crystal & symmetry & case & lab value & functional & remark & result \\
\hline
AgNa2Cl3 & P-3m1 & - & - & HSE06 hybrid DFT & - & elastic constant C13 22.45 GPa; elastic constant C33 44.03 GPa; elastic constant C44 10.39 GPa; Poisson's ratio (Hill average) 0.335; longitudinal speed of sound in a polycrystal 3.728 km/s; transverse speed of sound in a polycrystal 1.858 km/s \\
monoclinic In$_{3}$AsS$_{3}$ & Cm, no. 8 & - & - & MGGAC & doubtful & hole mass (harmonic mean over directions) 0.830 m_e \\
tetragonal Co-Au-Mg compound CoAu$_{4}$Mg$_{3}$ & I4/mmm, no. 139 & - & - & LDA (VWN) & - & computed band gap 0.00 eV \\
triclinic C$_{10}$H$_{8}$Br$_{2}$Cl$_{2}$P$_{2}$Pt & P$\bar{1}$, no. 2 & - & - & HSE06+D3(BJ) & - & formation energy -0.08 eV per atom \\
tetragonal La-Ag-Zn-Au compound La$_{10}$Ag$_{8}$ZnAu & I4/mmm, no. 139 & - & - & HISS & - & computed band gap 0.00 eV \\
cubic MgBe$_{3}$Se$_{4}$ (magnesium beryllium selenide) & P$\bar{4}$3m, no. 215 & - & - & WC & - & mean electron effective mass 0.41 electron masses \\
cubic Cs$_{2}$NaNF$_{6}$ & Fm$\bar{3}$m, no. 225 & under 9 GPa pressure & - & SCAN+rVV10 & - & hole mass (harmonic mean over directions) 6.640 m_e \\
Bi-IV & Cmce & -3% uniaxial strain along [010] & - & HSEsol & - & density of states within about 0.2 eV of the Fermi level 0.492 states/eV per atom; uniaxial stress, positive in tension -1.760 GPa \\
rhombohedral YbFe$_{2}$O$_{4}$ (ytterbium iron oxide) & R$\bar{3}$m, no. 166 & - & volume 12.33 Å³/atom (diffraction) & GGA-PBEsol & doubtful & volume 11.9 Å³ per atom \\
orthorhombic Ru$_{2}$Ni$_{3}$Al$_{3}$Si$_{2}$ (ruthenium nickel aluminum silicide) & Amm2, no. 38 & ε$_{biax}$ = +3% in the (001) plane, all other strains zero & - & MVS & - & computed band gap 0.00 eV \\
cubic LiLuNiSi (lithium lutetium nickel silicide) & F$\bar{4}$3m, no. 216 & in the unit cell of LiScNiSi & - & DFT-LDA & - & largest spin moment on one atom 0.000 μB \\
Au5NiAs & P4/mmm & - & - & vdW-DF3-opt1 & - & density of states within about 0.2 eV of the Fermi level 0.574 states/eV per atom \\